C16 Zr2Ni (I4/mcm): theory against experiment

Lattice constant a. Calculations give 6.455 Å with optB86b-vdW, 6.571 Å with LAK, 6.423 Å with DFT-PBEsol, 6.482 Å with optB88-vdW, 6.522 Å with BEEF-vdW, 6.503 Å with DFT-PBE, 6.33 Å with HSE06+D3, 6.433 Å with PBE0, 6.368 Å with DFT (LDA), 6.461 Å with rev-vdW-DF2, 6.471 Å with DFT (r2SCAN), 6.612 Å with vdW-DF2, 6.413 Å with hybrid DFT (HSE06) and 6.402 Å with revPBE+D3. Experiment gives 6.47 Å (CuAl2 type, X-ray diffraction), 6.483 Å (CuAl2 (C16) type, 298 K) and 6.49 Å (CuAl2 type).

Mean speed of sound. Calculations give 1.78 km/s with DFT (r2SCAN). Measurements give 2.037 km/s (polycrystal, 295 K, Debye average of measured longitudinal and transverse speeds).

Formation energy. Calculations give -0.327 eV/atom with revPBE, -0.317 eV/atom with B3LYP, -0.312 eV/atom with MS2, -0.26 eV/atom with PBE0, -0.363 eV/atom with vdW-DF3-opt2, -0.362 eV/atom with DFT (LDA), -0.305 eV/atom with SevenNet-0 (machine-learned potential), -0.358 eV/atom with BLYP, -0.327 eV/atom with MACE-MPA-0 (machine-learned potential), -0.356 eV/atom with optB86b-vdW, -0.305 eV/atom with DFT (r2SCAN), -0.278 eV/atom with hybrid DFT (HSE06), -0.351 eV/atom with DFT-PBEsol and -0.339 eV/atom with DFT-PBE. In the lab it is -93.61 kJ/mol, or -0.3234 eV/atom (formation enthalpy, 298 K, direct synthesis calorimetry), -93.5 kJ/mol, or -0.323 eV per atom (formation enthalpy, by direct synthesis calorimetry) and -112 kJ/mol, or -0.386 eV/atom (formation enthalpy, powder, calorimetry).